crystal & symmetry & theory & remark & heat of formation [eV/atom] & experimental value \\
\hline
CdHg₃Te₄ & Amm2 & MACE-MPA-0+D3(BJ) (machine-learned potential) & - & -0.10 & - \\
Zn₃Al₃Ga₂ & R-3m & MACE-MPA-0 (machine-learned potential) & - & 0.03 & - \\
VW₃Ir₄ & Imm2 & PBEsol & - & -0.25 & - \\
La₄Cu₈As₅P & C2 & PET-OMat-S (machine-learned potential) & - & -0.62 & - \\
Mg₂LaSnGe & I4mm & LDA & doubtful: it includes the strain energy of another functional's geometry & -0.50 & - \\
BaNiRuGe2 & I-4m2 & SevenNet-l3i5 (machine-learned potential) & doubtful: it relaxed to a cell whose proportions differ from the given one's by over 8% & -0.51 & - \\
CaPd4P2 & P42/mnm & r2SCAN & - & -0.79 & - \\
Ca₈Rh & Fm-3m & r2SCAN+SOC & - & -0.14 & - \\
Bi₃CuSiSe₇ & P6₃ & r2SCAN & - & -0.39 & - \\
TiAuAl & F-43m & r2SCAN & - & -0.52 & - \\
BeZnSn₂As₄ & I-42m & PET-MAD-S 1.6 (machine-learned potential) & - & -0.25 & - \\
YF3 & P-3c1 & SevenNet-l3i5 (machine-learned potential) & - & -4.11 & YF3 (Pnma): formation enthalpy -1718 kJ/mol, or -4.452 eV per atom (at 298 K) \\